| formula | symmetry | system | lab value | functional | remark | calculated band gap Eg [eV] |
|---|---|---|---|---|---|---|
| tetragonal scheelite NaO4I | - | under 12 GPa pressure | - | GW (G₀W₀@PBE) | - | 3.76 |
| rhombohedral Ge3Si3N8 | R3, No. 146 | +2.25% biaxial strain parallel to (0001), zero out-of-plane strain | - | PBEsol | - | 2.17 |
| monoclinic HfSnS2Se2 | P2/m, No. 10 | +3% biaxial strain parallel to (100), zero out-of-plane strain | - | r2SCAN | - | 0.00 |
| rhombohedral Ga2Al3P5 | R3m, No. 160 | - | - | HSE06 | - | 2.16 |
| BaSnF6 | R-3 | - | - | PBEsol | - | 5.81 |
| trigonal InGa3Te2Se2 | P3m1, No. 156 | biaxial ε∥ = -1%, (0001) plane | - | HSE06@PBE | - | 1.05 |
| cubic perovskite PbSnO3 | Pm-3m, No. 221 | optimization started from an orthorhombic Pmmm cell | PbSnO3 (Fd-3m): band gap = 2.8 eV (powder, UV-vis diffuse reflectance) | r2SCAN | - | 1.80 |
| trigonal TiSnS3Se | P3m1, No. 156 | - | - | r2SCAN | doubtful: the gap is so narrow that the bands may be crossed or inverted | 0.12 |
| rhombohedral SnTiC2 | R-3m, No. 166 | - | - | SCAN | - | 0.00 |
| Cd2Sc2InGaO8 | C2/m | - | - | HSEsol | - | 3.19 |
| rhombohedral KLaNBr | R3m, No. 160 | biaxial ε∥ = +1.6%, (11-20) plane | - | HSE06 | - | 3.04 |
| monoclinic NbW2CN2 | Cm, No. 8 | - | - | PBEsol | - | 0.00 |